Simulation summary

cesium mercury tin sulfide (Cs2Hg3Sn2S8) (space group #2); r²SCAN+rVV10; calculated band gap 2.01 eV
AgAuTe4 (space group P2/c); r²SCAN+rVV10; calculated band gap 0.00 eV [experiment: band gap 0 eV (metallic, no gap)]
SrV2O2F8 (space group #12); r²SCAN+rVV10; calculated band gap 3.64 eV
Li2GeF6 (space group P42/mnm); r²SCAN; calculated band gap 7.25 eV